| Formula | Symmetry | Method | Result | experimental value |
|---|---|---|---|---|
| GdRh3H4 | #223 | DFT-r2SCAN | ΔEf -0.3 eV atom⁻¹ | - |
| Ni10Cu3Al7 | #166 | DFT-PBE | bulk modulus B 163 GPa | - |
| LiBaBi | #189 | DFT-HSE06 | calculated direct band gap 1.02 eV | - |
| NiFeS4 | #14 | DFT-HSE06 | largest site-resolved magnetic moment 1.47 μ_B; magnetization 0.00 T; energy by which FM order is favored over the best competing order -37 meV per magnetic atom | - |
| Zr2VFe3 | P63/mmc | DFT-r2SCAN | volume 15 A^3/atom | - |
| Ra2BaCl6 | P-3m1 | r²SCAN0 | volume 34 A^3/atom | - |
| RbCoCl3 | Pm-3m | r²SCAN+U | ΔEf -1.5 eV atom⁻¹ | - |
| Cs6K20NaF27 | #225 | DFT-HSE06 | calculated direct band gap 7.62 eV; mass density 3.11 g/cm3 | - |
| CaCO3 | Cmcm | DFT-r2SCAN | ΔEf -2.4 eV atom⁻¹ | CaCO3 (trigonal, R-3c): formation enthalpy -1207 kJ/mol |
| K2CuNiF6 | #139 | r²SCAN+U | largest site-resolved magnetic moment 1.70 μ_B; magnetization 0.00 T | - |
| double perovskite strontium copper tellurate | - | DFT-PBE | calculated VBM–CBM gap 0.5 eV | - |
| Ni3O2(OH)4 | #12 | DFT-r2SCAN | largest site-resolved magnetic moment 1.62 μ_B; magnetization 0.00 T; energy by which FM order is favored over the best competing order -7 meV per magnetic atom | - |
| VHPO4 | #63 | r²SCAN+U | ΔEf -2.0 eV atom⁻¹ | - |
| TlCuP2S6 | #146 | DFT-r2SCAN | high-frequency dielectric constant ε∞ (r2SCAN) 8.02 | - |
| HfGeF8 | #66 | DFT-HSE06 | calculated direct band gap 8.55 eV | - |
| WMoC2 | #25 | DFT-r2SCAN | total magnetic moment per atom 0.0 μB per atom | - |
| LiBaP | #187 | DFT-HSE06 | calculated VBM–CBM gap 1.4 eV | - |
| CsPaS3 | P63/mmc | r²SCAN+rVV10 | bulk modulus 36 GPa; G 14 GPa; tensile modulus 37 GPa | - |
| Y2Fe3Ir | P63/mmc | DFT-PBE | mass density 9.04 g/cm3; decomposition energy (negative if stable) 54 meV per atom; cohesive energy Ec 5.38 eV atom⁻¹; N(EF) 0.77 per eV per atom | - |
| HgIBr | Pna21 | DFT-HSE06 | calculated direct band gap 2.62 eV | HgIBr (alloy, Cmc21): band gap 2.7 eV (approximate absorption edge from UV-vis diffuse reflectance) |
| GdPt7 | #225 | DFT-PBE | mass density 18.94 g/cm3; decomposition energy (negative if stable) 77 meV per atom; cohesive energy Ec 5.75 eV atom⁻¹; N(EF) 1.21 per eV per atom | - |
| Fe(OH)2Cl | P-421m | DFT-HSE06 | calculated direct band gap 3.62 eV | - |
| Li4MnFe3O8 | C2/m | r²SCAN+U | ΔEf -2.0 eV atom⁻¹ | - |
| CsOCN | Ima2 | DFT-r2SCAN | volume 21 A^3/atom | - |